Calculated properties

CH4N2Se (space group P4/nmm), at 1 GPa | PBEsol+D3(BJ) | me*: 0.77 mₑ
L21 TiCo2Sn | PBEsol | length of lattice vector a: 6.004 Å | density ρ: 8.731 g/cm^3 | average distance from each atom to its closest neighbor: 2.600 Å | distance from titanium to the closest atom in its first coordination shell: 2.600 Å | longest center-to-vertex distance in the Ti coordination polyhedron: 2.600 Å; vs observed: a = 6.077 Å, density 8.49 g/cm³ (AlCu2Mn type, X-ray density)
BaPbAl4S8 (space group #89), +3% equibiaxial strain in (100) | AM05 | theoretical direct band gap: 3.033 eV
Ba2Ca2Sb2Se (space group #139) | SevenNet-0 (machine-learned potential) | bulk modulus K: 26 GPa
L12 uranium trialuminide | SevenNet-0 (machine-learned potential) | G_VRH: 36.95 GPa | E_VRH: 98.47 GPa | Poisson's ratio (Voigt–Reuss–Hill average): 0.333 | polycrystalline longitudinal sound velocity: 4.638 km s⁻¹ | transverse sound velocity vt of the polycrystalline aggregate: 2.323 km s⁻¹ | Debye temperature (elastic): 289.0 K; vs observed: Debye temperature 378 K (calorimetric, compacted powder, from low-temperature T^3 term, adiabatic calorimetry)
CoPtNi2 (space group #119) | HSE06 | magnetic moment: 1.06 Bohr magnetons per atom
Mg4LaZn (space group #51) | r²SCAN | theoretical band gap: 0.00 eV
CrFe2ZnN (space group #123) | SevenNet-0 (machine-learned potential) (remark: without LO-TO splitting) | highest phonon wavenumber at q = 0 (without LO–TO splitting): 567 cm-1
BaMnAlIn2 (space group #123) | LDA | DOS within ~0.2 eV of EF: 0.442 states/eV per atom
Cu4Se (space group P-421c) | r²SCAN (remark: doubtful: it includes the strain energy of another functional's geometry) | ΔHf: 0.21 eV/atom
CoReS4 (space group Cmmm) | AM05 | DOS within ~0.2 eV of EF: 0.904 states/eV per atom
Sr2CuFeO3Se (space group #129), in the Ca2CuFeO3Se lattice | PBEsol | average distance from each atom to its closest neighbor: 2.162 Å | mean distance between the Sr site and its first-shell neighbors: 2.445 Å
Rh5Ge (space group #12), at 9 GPa | vdW-DF-cx | DOS within ~0.2 eV of EF: 1.126 states/eV per atom
FePt4Pd3 (space group #139) | revTPSS | magnetic moment: 0.69 Bohr magnetons per atom
URh2Ge2 (space group #139), ε_[100] = +1.6%, uniaxial | HSE06 | magnetic moment: 0.00 Bohr magnetons per atom
GeCl4 (tetrachlorogermane) (space group #121), at 6 GPa | HSE06+D3 (remark: doubtful) | mh* (harmonic average over directions): 0.991 mₑ
Ta3HgN (space group #63) | MACE-MPA-0 (machine-learned potential) | G_VRH: 60.43 GPa | E_VRH: 162.8 GPa | Poisson's ratio (Voigt–Reuss–Hill average): 0.347 | polycrystalline longitudinal sound velocity: 4.000 km s⁻¹ | transverse sound velocity vt of the polycrystalline aggregate: 1.935 km s⁻¹ | Debye temperature (elastic): 259.2 K
LuFeNO (space group P4/mmm), spins parallel | r²SCAN | DOS within ~0.4 eV of EF: 0.339 states/eV per atom | spin polarisation in the vicinity of the Fermi level: -95.60 % | maximum local spin moment: 3.406 Bohr magnetons
CoCu2Al4 (space group C2/m), +2% biaxial strain in the (001) plane | EAM (force field) (remark: doubtful: it relaxed to a cell whose proportions differ from the given one's by over 8%) | volume per atom: 14.8 Å³ per atom
Ca2Au4GaGe3 (space group #115), +1% uniaxial deformation along [001], cell otherwise fixed | LDA | DOS within ~0.2 eV of EF: 0.415 states/eV per atom
HfSn4Se10 (space group #164), +0.5% equibiaxial strain in (0001) | r2SCAN+D3(BJ) | length of lattice vector a: 3.827 Å | length of lattice vector c: 31.02 Å | density ρ: 6.088 g/cm^3 | average distance from each atom to its closest neighbor: 2.706 Å | distance from hafnium to the closest atom in its first coordination shell: 2.681 Å | longest center-to-vertex distance in the Hf coordination polyhedron: 2.681 Å
chalcopyrite CuGaS2 (space group I-42d) | PBE0-1/3 | theoretical band gap: 3.61 eV; vs observed: band gap 2.38 eV (chalcopyrite, 298 K)
KNa2YCl6 (space group #146), -1.5% equibiaxial strain in (0001) | MN12-SX | theoretical band gap: 6.24 eV
C6H16CoN10O8 (space group #2), +2.4% equibiaxial strain in (001) | r2SCAN+D3(BJ) | volume per atom: 8.7 Å³ per atom; vs observed: unstrained C6H16CoN10O8 (P-1): volume 8.76 Å³/atom (193 K, diffraction)
Ti5Co6Ni (space group #71), at 4.5 GPa | LDA | DOS within ~0.4 eV of EF: 0.802 states/eV per atom
Fe9O10 (space group P-1) | HSE06 (remark: not the ground state; doubtful: it includes the strain energy of another functional's geometry) | ΔHf: -1.52 eV/atom
Co5PdAl6 (space group #65), ε_[010] = +0.5%, uniaxial | PBEsol+DMFT | theoretical band gap: 0.00 eV
Ga3Al2P4Sb (space group #160) | PET-MAD-S 1.6 (machine-learned potential) | volume per atom: 21.9 Å³ per atom
LuScSi (space group #139) | HSE06 | DOS within ~0.2 eV of EF: 0.665 states/eV per atom
BaReF6 (space group #166) | HSE06 | magnetic moment: 0.38 Bohr magnetons per atom
Ca3SiO5 (C3S) (space group #140) | r²SCAN | ΔHf: -3.27 eV/atom; vs observed: Ca3SiO5 (phase not stated): formation enthalpy -2931 kJ/mol (298 K)
FeRh4ZnSn2 (space group #123) | rVV10 (remark: not the ground state; without LO-TO splitting) | highest phonon wavenumber at q = 0 (without LO–TO splitting): 216 cm-1